Computed values

Cu₂Pt₉Ti (P4/mmm, No. 123), neutral platinum vacancy (VPt) (site 4 of 4), 48-atom supercell, elemental reference states / r2SCAN+SOC (remark: doubtful: it includes the strain energy of another functional's geometry) / defect formation energy: 1.63 eV
CaCuSn (Pnma, No. 62), lead on the tin site (PbSn), 1 in every 8 substituted / r2SCAN+SOC / near-Fermi-level density of states (DOS, window half-width ≈ 0.4 eV): 0.401 states/eV per atom
Pb₃SSe₅Sn₃ (P3m1, No. 156) / vdW-DF-cx / theoretical max. energy gap near E_F: 0.267 eV / theoretical occupied-unoccupied gap: 0.267 eV
(010) NiSc₃Zn₂ surface (Cmmm, No. 65), d_slab = 13.7 Å / HISS / work function Φ: 3.97 eV
Pb₆S₅Te (P2/m, No. 10), bismuth on the tellurium site (BiTe), 1 in every 4 substituted / TM / theoretical occupied-unoccupied gap: 0.000 eV
(11-20) GaNTi₆ surface (R-3, No. 148), d_slab = 3.8 Å / hybrid DFT (HSE06) (remark: doubtful: it includes the strain energy of another functional's geometry) / E_surf: 2.29 J/m^2
(100) Fe₃Ni₂Pt₄ surface (C2/m, No. 12), d_slab = 7.8 Å / DFT (r2SCAN) (remark: doubtful: the result may have an error that comes from the set-up or the analysis) / largest on-site spin moment: 3.318 μB
CaLaCuSe2Te (Cmcm), neutral Ca vacancy, 36-atom cell / DFT (LDA) / theoretical max. energy gap near E_F: 0.864 eV / theoretical occupied-unoccupied gap: 0.000 eV
IrGaGe2 (Cmcm), (110) surface, 7.1 Å film / vdW-DF3-opt2 / theoretical band gap: 0.00 eV
Hf2TiSi2 (C2/m) / MACE-MPA-0 (machine-learned potential) / heat of formation: -0.70 eV atom⁻¹
C₂Hf₄InMg (P-6m2, No. 187), mercury on the indium site (HgIn), 1 in every 4 substituted / DFT (r2SCAN) (remark: doubtful: the k-mesh, or the interpolation on it, may be too coarse) / length of lattice vector a: 3.293 Å / c lattice constant: 15.23 Å / ⟨d_NN⟩ (dopant site, 12-fold coordination): 3.205 Å
MoTa₂W (Fm-3m, No. 225), neutral tungsten vacancy (VW), 32-atom supercell, elemental reference states / r2SCAN+SOC / defect formation energy: 3.32 eV
(001) aluminum orthoniobate surface (P2/c, No. 13), d_slab = 4.9 Å / HSE03 / conduction band minimum below the vacuum level: 3.82 eV
InRu₂Y₃ (P4/mmm, No. 123) / OFR2 / near-Fermi-level density of states (DOS, window half-width ≈ 0.4 eV): 0.538 states/eV per atom
CoGe₂NiSc (I-4m2, No. 119) / DFT (LDA) / theoretical band gap: 0.00 eV
LaIrAl3, (100) film, about 9 Å thick, with Ga for the outermost Al / hybrid DFT (HSE06) (remark: doubtful) / near-Fermi-level density of states (DOS, window half-width ≈ 0.2 eV): 0.475 states/eV per atom
F₆Fr₂NaRh (Fm-3m, No. 225), oxygen on the fluorine site (OF), 1 in every 18 substituted / r2SCAN+D3(BJ) / total magnetization of the cell: 1 μB / largest on-site spin moment: 0.487 μB
In₄P₃Sb (R3m, No. 160), neutral phosphorus-on-antimony antisite defect (PSb), 32-atom supercell, elemental reference states / SevenNet-l3i5 (machine-learned potential) / defect formation energy: -0.43 eV
In3Al2Sb5 (Cm) / r2SCAN50+SOC / theoretical max. energy gap near E_F: 2.801 eV / theoretical occupied-unoccupied gap: 2.801 eV
B8 magnesium telluride, arsenic on the tellurium site (AsTe), 1 in every 24 substituted / hybrid DFT (HSE06) / theoretical max. energy gap near E_F: 1.453 eV / theoretical occupied-unoccupied gap: 0.000 eV [experiment: undoped MgTe (phase not stated): band gap = 3.49 eV]
Au₃Mn₂ (Fmmm, No. 69), neutral manganese vacancy (VMn), 30-site supercell / DFT-PBEsol / average outward displacement of the defect's nearest neighbors: -0.070 Å / largest displacement of a host atom: 0.232 Å
Bi₃S₂SbTe₄ (Pm, No. 6), free-standing 2D crystal, 1-layer-thick film / r2SCAN+D3(BJ) (remark: doubtful) / conduction band minimum below the vacuum level: 4.41 eV
(11-20) Ce₂N₂Se surface (P-3m1, No. 164), d_slab = 7.8 Å / HSE12 / theoretical band gap: 2.53 eV
(11-20) LaPd₂Sb₂Zr surface (P-3m1, No. 164), d_slab = 9.1 Å / rev-vdW-DF2 / near-Fermi-level density of states (DOS, window half-width ≈ 0.2 eV): 0.713 states/eV per atom
HfMn₄Ti₆Zr (I4/mmm, No. 139) / DFT (LDA) (remark: doubtful: it includes the strain energy of another functional's geometry) / ZrTi₃Mn₂–HfTi₃Mn₂ mixing energy (P4/mmm endmembers as reference): -0.207 meV/atom
hexagonal digallium trisulfide / MACE-MPA-0 (machine-learned potential) / heat of formation: -0.68 eV atom⁻¹ [experiment: Ga2S3 (Cc): formation enthalpy = -516 kJ/mol (298 K, thermochemical tables)]
B₂IrNi₃, (100)-cut slab, thickness ≈ 11 Å, indexed as {111} in the underlying cubic cell, Co substituted for the outermost Ir / DFT-PBEsol / near-Fermi-level density of states (DOS, window half-width ≈ 0.2 eV): 0.694 states/eV per atom / spin polarisation of the electronic states near the Fermi level: -30.75 % / largest on-site spin moment: 1.073 μB
MgLa2GeO6 (R-3), Nb substituting for Ge, 1 in 4 / r2SCAN+rVV10 / total magnetization of the cell: 1 μB / largest on-site spin moment: 0.445 μB
Hf3Ta2S6Se4 (Cm) / r2SCAN+D3(BJ) / heat of formation: -1.47 eV atom⁻¹
Ti4FeNi (P4/mmm) / EAM (force field) / B_0: 122 GPa
(11-20) Al₃CuIr₂Ru₂ surface (R-3m, No. 166), d_slab = 6.3 Å / hybrid DFT (HSE06) / near-Fermi-level density of states (DOS, window half-width ≈ 0.2 eV): 0.532 states/eV per atom
BiSc₅Te₄ (Immm, No. 71), neutral scandium vacancy (VSc) (site 3 of 3), 30-site supercell / optB86b-vdW / near-Fermi-level density of states (DOS, window half-width ≈ 0.4 eV): 0.681 states/eV per atom